Computed values

BAlAsSb (R3m) by DFT-PBE -> atomic volume 21.6 Å³ per atom
MgCdSn2O6 (magnesium cadmium tin oxide) (R3), +2% uniaxial strain parallel to [1-100] by DFT-PBEsol -> atomic volume 12.2 Å³ per atom
ZnSe (zinc selenide), -1.2% uniaxial strain parallel to [110] by Stillinger-Weber (force field) -> atomic volume 22.7 Å³ per atom; vs experiment: unstrained ZnSe (F-43m): volume = 22.55 Å³/atom (diffraction)
Pt by MEAM (force field) -> atomic volume 15.0 Å³ per atom; vs experiment: volume = 15.08 Å³/atom (diffraction)
Ba2FeNbO6 (P4/mmm) by DFT-PBEsol (remark: not the ground state) -> atomic volume 13.0 Å³ per atom
Ba2BiTaS6 (Fm-3m), at 8 GPa by PET-OMat-S (machine-learned potential) -> atomic volume 24.5 Å³ per atom
PbB2SiO6 (R-3) by MACE-MPA-0 (machine-learned potential) -> atomic volume 10.6 Å³ per atom
CdZnCl4 (C2/m), -1.2% biaxial strain in the (100) plane by PET-MAD-S 1.6+D3(BJ) (machine-learned potential) -> atomic volume 22.5 Å³ per atom
Li3Fe3PdO8 (lithium iron palladium oxide) (R-3m), ε_biax = +0.8% in the (0001) plane by MACE-MPA-0 (machine-learned potential) -> atomic volume 10.6 Å³ per atom
Ga3PAsSb (P3m1) by DFT-PBEsol -> atomic volume 23.7 Å³ per atom
NaCl-type LiH, -1.5% uniaxial strain parallel to [110] by DFT-r2SCAN -> atomic volume 7.9 Å³ per atom; vs experiment: unstrained LiH (Fm-3m): volume = 8.16 Å³/atom (diffraction)
intermetallic BaPt5 (P6/mmm) by LAK -> atomic volume 20.4 Å³ per atom
W2Ti2SeSTe6 (Pm) by DFT (LDA) -> atomic volume 23.7 Å³ per atom
AuAlO3 (gold aluminum oxide) (C2/c) by DFT-PBEsol -> atomic volume 11.3 Å³ per atom
SnSi3Ge4 (P3m1) by SevenNet-0 (machine-learned potential) -> atomic volume 23.6 Å³ per atom
InP3 (indium phosphide) (R-3m), pressure: 2 GPa by DFT-PBE -> atomic volume 20.0 Å³ per atom; vs experiment: InP3 (R-3m) at ambient pressure: volume = 19.79 Å³/atom (diffraction)
intermetallic MnFe6Co (P4/mmm), ε_biax = -0.5% in the (001) plane by MEAM (force field) -> atomic volume 11.7 Å³ per atom
BiAlO3 (R3m), -2.4% biaxial strain in the (0001) plane by DFT-r2SCAN -> atomic volume 10.7 Å³ per atom
HgGa2As2 (mercury gallium arsenide) (Cmmm) by DFT (LDA) -> atomic volume 19.7 Å³ per atom
antiperovskite ZnCo3C, ferromagnetic (111) sheets with alternating magnetization by DFT-PBEsol -> atomic volume 10.1 Å³ per atom
VHfCN (P4/mmm) by DFT-PBEsol -> atomic volume 10.4 Å³ per atom
Ru7Cu (P4/mmm) by DFT (LDA) -> atomic volume 13.2 Å³ per atom
GaAl3Sb4 (gallium aluminum antimonide) (Pmm2), pressure: 8 GPa by PET-OMAD-S (machine-learned potential) -> atomic volume 21.0 Å³ per atom
LiNiO2 (lithium nickel oxide) (P4/mmm), ε_biax = +1.5% in the (110) plane by DFT-PBEsol -> atomic volume 7.8 Å³ per atom
intermetallic YPt2 (Fd-3m) by RPBE -> atomic volume 19.3 Å³ per atom; vs experiment: volume = 18.34 Å³/atom (diffraction)
Nb2AsP (Cm), -3% uniaxial strain parallel to [100] by DFT-r2SCAN -> atomic volume 16.5 Å³ per atom
intermetallic IrCuAl2 (P6_3mc) by SevenNet-0 (machine-learned potential) -> atomic volume 14.7 Å³ per atom
Rb5Cl4I (P4/mmm), pressure: 0.5 GPa by MACE-MPA-0 (machine-learned potential) -> atomic volume 37.7 Å³ per atom
RbCu4Te3 (rubidium copper telluride) (P4/mmm), ε_biax = +3% in the (001) plane by PET-MAD-S 1.6 (machine-learned potential) -> atomic volume 24.3 Å³ per atom
Ta5NbC2N4 (Cm) by PET-OMat-S (machine-learned potential) -> atomic volume 11.8 Å³ per atom
intermetallic Mn4Ni3Pd (Im-3m), ε_biax = +3% in the (111) plane by SevenNet-0 (machine-learned potential) -> atomic volume 13.9 Å³ per atom
Ta2Nb2V2C5N (Pm) by DFT-PBEsol -> atomic volume 10.9 Å³ per atom